Calculations on In2CuAgTe4 [I-4, #82] with DFT-HSE06 yield a calculated smallest direct gap of 0.932 eV.

With DFT-PBEsol, we obtain for PdBaSi3 [Fmm2, #42] a volume of 19.3 Å³ per atom.

With HSE06+D3(BJ), we obtain for ZrSHCl [R3m, #160] (uniaxially strained by +1.2% along [1-100]) a lowest optical phonon at the zone centre (negative if imaginary) of 194.5 cm⁻¹.

Calculations on SnCdNa2S4 [I-4, #82] with DFT-r2SCAN yield a volume of 26.7 Å³ per atom.

With TASK, we obtain for NbGaO4 [Pnc2, #30] a calculated band gap of 4.04 eV.

Calculations on CoV5 [Cmmm, #65] with DFT-PBEsol yield a bulk modulus of 215 GPa.

Calculations on TiSrO3 [P21/m, #11] with DFT-PBEsol yield a shear modulus (Hill average) of 33.61 GPa, a Young's modulus (Hill average) of 88.35 GPa, a Poisson's ratio (Hill average) of 0.314, a longitudinal speed of sound in a polycrystal of 5.743 km/s and a transverse speed of sound in a polycrystal of 2.988 km/s. Measurements on TiSrO3 (Pm-3m) find a Young's modulus of 285 GPa and a Poisson's ratio of 0.24. Measurements on TiSrO3 (perovskite structure, Pm-3m) find a longitudinal speed of sound of 8.03 km/s (polycrystal). Measurements on TiSrO3 (perovskite, cubic, Pm-3m) find a shear modulus of 116.78 GPa (298 K, Hill average of single-crystal constants, ultrasonic pulse) and a transverse speed of sound of 4.778 km/s (298 K, Hill average of single-crystal constants, ultrasonic pulse).

With DFT-PBEsol, we obtain for HfNb2TaN4 [P3m1] a resistivity at 300 K of 24.9 μΩ cm.

Calculations on ordered Ga0.6Al0.4N [Imm2, #44] with DFT-r2SCAN yield a lattice constant a of 3.146 Å, a lattice constant b of 15.73 Å, a lattice constant c of 4.440 Å, a density of 5.036 g/cm³, a mean distance to the nearest neighbour of 1.905 Å and a mean distance from Ga to its 4 nearest neighbours of 1.949 Å.

Calculations on CdGeN2 [I-42d, #122] with RPA@r2SCAN yield an energy of formation of -0.06 eV per atom.

Calculations on ZnSnPb2Te4 [Pm, #6] with DFT-PBEsol yield a hole mass (harmonic mean over directions) of 0.319 m_e.

With DFT-PBEsol, we obtain for Ta3NbHf2C6 [P3m1] an elastic constant C33 of 559.7 GPa, an elastic constant C44 of 255.9 GPa, a Poisson's ratio (Hill average) of 0.206, a longitudinal speed of sound in a polycrystal of 6.846 km/s, a transverse speed of sound in a polycrystal of 4.168 km/s and an elastic Debye temperature of 610.1 K.

With DFT-r2SCAN, we obtain for ScGe [Cmcm, #63] a density of states within about 0.2 eV of the Fermi level of 0.470 states/eV per atom and a mean Fermi velocity of 4.774 10⁵ m/s.

Calculations on AlScYAg [F-43m, #216] with WC yield a density of states within about 0.2 eV of the Fermi level of 0.864 states/eV per atom and a mean Fermi velocity of 2.652 10⁵ m/s.

With DFT-PBEsol, we obtain for Ti2Ru4NiAl3 [P4mm] an elastic constant C33 of 367.1 GPa, an elastic constant C44 of 90.89 GPa, a Poisson's ratio (Hill average) of 0.287, a longitudinal speed of sound in a polycrystal of 6.667 km/s, a transverse speed of sound in a polycrystal of 3.642 km/s and an elastic Debye temperature of 509.5 K.

With evGW@r2SCAN, we obtain for ordered InTe0.5Se0.5 [R3m, #160] a calculated band gap of 0.99 eV.